First-principles data

crystal	space group	case	functional	remark	result	experimental value
Al6NP5	C222	-	GFN1-xTB (tight binding)	-	cell volume per atom 20 Å³ per atom	-
MgO2Zn	R3m	(0001) plane strained biaxially by -1.2%	PBEsol+D3(BJ)	-	electron effective mass 0.25 m_0	-
HgS (mercury sulfide)	F-43m	at the lattice parameters of HgSe	DFT (LDA)	without LO-TO splitting	top zone-centre optical mode 132 cm⁻¹	HgS (F-43m): highest zone-centre phonon = 177 cm⁻¹ (film, optical spectra)
Ba2LaNbO6	C2/m	-3.6% (001) biaxial strain, out-of-plane dimension fixed	HSE06@PBE	-	calculated direct gap E_g,dir 5.102 eV	-
SSe7W4	Pm	(001) plane strained biaxially by +1%	PET-OMAD-S+D3(BJ) (machine-learned potential)	-	cell volume per atom 19 Å³ per atom	-
TiSiO4 (titanium orthosilicate)	P2	-	rigid-ion Morse (force field)	-	lowest zone-centre optic mode frequency (negative when imaginary) -105.9 cm⁻¹	-
GeLi2O6Te	R3	(11-20) plane strained biaxially by -1.5%	DFT (PBE)	-	c-axis length 13.04 angstrom; mass per unit volume 5.377 g/cc; average nearest-neighbour interatomic distance 1.913 angstrom; shortest Ge–neighbor distance in the first coordination shell 1.872 angstrom; longest Ge bond length in the first coordination shell 1.979 angstrom; out-of-plane strain normal to (11-20) 0.823 %	unstrained GeLi2O6Te (R3): a = 5.008, c = 14.342 Å (diffraction)
AlLaSi	I41md	(001) plane strained biaxially by +1%	DFT (PBE)	-	lattice constant a 4.367 angstrom; c-axis length 14.60 angstrom; mass per unit volume 4.626 g/cc; average nearest-neighbour interatomic distance 2.717 angstrom; shortest Al–neighbor distance in the first coordination shell 2.448 angstrom; longest Al bond length in the first coordination shell 2.493 angstrom	unstrained AlLaSi (I41md): a = 4.306, c = 14.664 Å (single crystal, 150 K, single-crystal X-ray diffraction)
CuH12N2O6Sn	P-1	(100) plane strained biaxially by -3%	r²SCAN+D3(BJ)	-	lattice constant a 4.857 angstrom; b lattice parameter 5.346 angstrom; c-axis length 6.406 angstrom; mass per unit volume 3.356 g/cc; average nearest-neighbour interatomic distance 1.093 angstrom; shortest Sn–neighbor distance in the first coordination shell 2.046 angstrom	-
CdS2Zn	I-42d	-	MACE-MPA-0 (machine-learned potential)	-	C44 34.26 GPa; polycrystalline Poisson's ratio ν (Hill average) 0.326; polycrystalline longitudinal sound velocity 4.549 km s⁻¹; aggregate shear-wave velocity V_S 2.310 km s⁻¹; Debye temperature (elastic) 271.1 K	-
Mo (molybdenum)	-	-	LAK	-	K_0 242 GPa	bulk modulus = 262.6 GPa (bcc, 298 K)
GeNi2Si	Pmc21	ε = +3% along [100], all other strain components zero	MACE-MPA-0 (machine-learned potential)	-	strain-induced change in total energy 5.748 meV atom⁻¹; uniaxial stress (+ tensile, − compressive) 4.696 GPa	-
TiVO4	I41md	-	DFT (PBEsol)	-	lattice constant a 6.444 angstrom; c-axis length 5.803 angstrom; mass per unit volume 4.489 g/cc; average nearest-neighbour interatomic distance 1.855 angstrom; shortest O–neighbor distance in the first coordination shell 1.841 angstrom; longest O bond length in the first coordination shell 2.057 angstrom	-
BaF7V	P21/m	-	PBE+U	-	cell volume per atom 14 Å³ per atom	-
Zr5WN6	C2/m	-	DFT (r2SCAN)	-	average DOS within approximately ±0.4 eV of the Fermi level 0.357 states/eV per atom	-
tetragonal barium titanate	-	(100) plane strained biaxially by -1.5%	DFT (LDA)	without LO-TO splitting	top zone-centre optical mode 515 cm⁻¹	unstrained BaTiO3 (tetragonal perovskite, P4mm): highest zone-centre phonon = 520 cm⁻¹ (powder, 300 K, Raman spectroscopy)